First-principles data

monoclinic C$_{3}$ClBrTe$_{3}$ (space group P2$_{1}$/c), P = 4 GPa; HSE06+D3; lattice parameter a: 3.922 angstrom; length of lattice vector b: 12.42 angstrom; cell length c: 14.81 angstrom; theoretical density: 4.990 g/cm³; mean nearest-neighbor separation: 1.793 angstrom; average distance from the Cl site to the atoms in its nearest-neighbour shell: 1.683 angstrom
monoclinic PbHgSe$_{2}$ (space group C2/m); OFR2; calculated band gap E$_{g}$: 0.00 eV
monoclinic HfNi$_{3}$Si$_{4}$ (space group Pm), (010)-plane biaxial strain: -3%; r2SCAN meta-GGA; lattice parameter a: 4.813 angstrom; length of lattice vector b: 3.602 angstrom; cell length c: 6.297 angstrom; theoretical density: 7.346 g/cm³; mean nearest-neighbor separation: 2.318 angstrom; minimum distance from Ni to its nearest neighbors: 2.242 angstrom
cubic TaPt$_{3}$ (space group Fm$\bar{3}$m); r2SCAN meta-GGA; average volume per atom: 15.9 Å³ per atom; vs experimental value: TaPt3 (Pmmn): volume = 15.39 Å³/atom (diffraction)
tetragonal Fe$_{7}$Pt$_{2}$Co$_{5}$ (space group P4/mmm), P = 3 GPa; GGA-PBEsol; average volume per atom: 11.5 Å³ per atom
monoclinic HfTiCSi (space group Pm); r2SCAN meta-GGA; lattice parameter a: 4.830 angstrom; length of lattice vector b: 3.243 angstrom; cell length c: 7.281 angstrom; theoretical density: 7.846 g/cm³; mean nearest-neighbor separation: 2.225 angstrom; conventional-cell β: 98.53 °
hexagonal CsBrF$_{2}$ (space group P6$_{3}$/mmc); PET-MAD-S 1.6 (machine-learned potential); E$_{form}$: -1.96 eV atom⁻¹
orthorhombic Sr$_{2}$CuF$_{6}$ (space group Cmce), +1% [100] uniaxial strain, lateral dimensions fixed; HSE06 hybrid DFT; net magnetization: 0.11 Bohr magnetons per atom
tetragonal Hf$_{3}$B$_{2}$ (space group P4/mbm); PET-OMat-S (machine-learned potential); single-crystal elastic constant C44: 114.4 GPa; Poisson's ratio (Hill): 0.279; polycrystalline P-wave velocity: 4.560 km/s; aggregate shear-wave velocity V$_{S}$: 2.526 km/s; θ$_{D}$ from elastic constants: 342.6 K
tetragonal SrRhIrGe$_{2}$ (space group I$\bar{4}$m2), (110)-plane biaxial strain: +1.5%; r2SCAN meta-GGA; (110) out-of-plane strain: -0.647 %
trigonal In$_{3}$Ag$_{2}$Co$_{2}$Sb$_{3}$ (space group P3m1), ε_[1$\bar{1}$00] = -1.2%, uniaxial; HSEsol+SOC; average volume per atom: 20.3 Å³ per atom
tetragonal ScMnGe (space group P4/nmm); HSE06 hybrid DFT; net magnetization: 1.29 Bohr magnetons per atom
NbAg2 (space group Immm), on the lattice of NbPd2; GGA-PBEsol; mean nearest-neighbor separation: 2.764 angstrom; average of the 12 shortest interatomic distances from the Ag site: 2.782 angstrom
Pb2CdS3 (space group Amm2); r2SCAN meta-GGA; average volume per atom: 25.3 Å³ per atom
cubic YSn$_{3}$; DFT-LDA; wavenumber of the lowest-lying optical phonon at the Brillouin zone centre (negative if imaginary): 75.76 cm⁻¹
tetragonal RuPtCoAl$_{3}$ (space group P4mm), (001)-plane biaxial strain: -3%; GGA-PBEsol; net magnetization: 0.03 Bohr magnetons per atom
trigonal ordered Hf$_{0.5}$Zr$_{0.5}$SeTe (space group P$\bar{3}$m1), (0001)-plane biaxial strain: +0.5%; HSE06+D3(BJ); calculated band gap E$_{g}$: 0.26 eV
hexagonal Co$_{3}$Ge (space group P6$_{3}$/mmc); PBEsol+SOC; density of electronic states g(E) within roughly 0.2 eV on either side of the Fermi level: 1.604 states/eV per atom; maximum spin magnetic moment on a single atom: 1.108 μ_B; maximum magnitude of the site-projected orbital moment: 0.052 μ_B
tetragonal Ti$_{4}$Ru$_{5}$Al (space group P4/mmm), ε_[100] = +2.4%, uniaxial; r2SCAN meta-GGA; density of electronic states g(E) within roughly 0.2 eV on either side of the Fermi level: 0.234 states/eV per atom; elastic strain energy: 9.149 meV atom⁻¹; stress along the uniaxial loading direction (positive for tension): 8.827 GPa
rhombohedral Co$_{3}$Ni$_{2}$Cu$_{2}$ (space group R3m), P = 3 GPa; r2SCAN meta-GGA; calculated band gap E$_{g}$: 0.00 eV
hexagonal CrMoC$_{2}$ (space group P$\bar{6}$m2); GGA-PBEsol; wavenumber of the lowest-lying optical phonon at the Brillouin zone centre (negative if imaginary): 272.3 cm⁻¹
monoclinic ordered Sn$_{0.25}$Ge$_{0.75}$O$_{2}$ (space group C2/m), ε_[100] = -2%, uniaxial; PET-OMAD-S+D3(BJ) (machine-learned potential); average volume per atom: 9.9 Å³ per atom
Zn4O3Te (space group I-42m); r2SCAN meta-GGA; E$_{form}$: -1.15 eV atom⁻¹
tetragonal Li$_{2}$BaCrO$_{4}$ (space group I$\bar{4}$2m), udud magnetic order; DFT-LDA; maximum spin magnetic moment on a single atom: 1.663 μ_B; magnetic energy difference ΔE vs. the FM-start calculation: -0.992 meV per Cr atom
rock-salt cadmium telluride, (111)-plane biaxial strain: +0.75%; LAK; average volume per atom: 30.6 Å³ per atom; vs experimental value: unstrained CdTe (F-43m): volume = 34.01 Å³/atom (diffraction)
tetragonal ordered Cs$_{0.5}$Rb$_{0.5}$CaP (space group P4mm); r2SCAN meta-GGA; hole effective mass m$_{h}$* harmonically averaged over directions: 0.950 m0
rhombohedral PbCd$_{4}$Te$_{5}$ (space group R3m); r2SCAN meta-GGA; hole effective mass m$_{h}$* harmonically averaged over directions: 0.636 m0
A15 V$_{3}$Ir; DFT-LDA (remark: doubtful); density of electronic states g(E) within roughly 0.2 eV on either side of the Fermi level: 0.713 states/eV per atom
CoNiSi2 (space group P21), +1.2% biaxial strain in the (010) plane; BLYP (remark: doubtful: the average over energy may be far from the value at the Fermi level itself, and can even change the other way); density of electronic states g(E) within roughly 0.2 eV on either side of the Fermi level: 0.402 states/eV per atom
PbO2 (space group Fm-3m); r²SCAN+D3(BJ); E$_{form}$: -0.93 eV atom⁻¹; vs experimental value: PbO2 (tetragonal, P42/mnm): formation enthalpy = -276.6 kJ/mol (293 K)
rhombohedral ordered AlAs$_{0.375}$Sb$_{0.625}$ (space group R3m), P = 2 GPa; r2SCAN meta-GGA; effective mass of electrons: 0.20 m0
Cd5OSe4 (space group I-4m2); mTASK; hole effective mass m$_{h}$* harmonically averaged over directions: 0.397 m0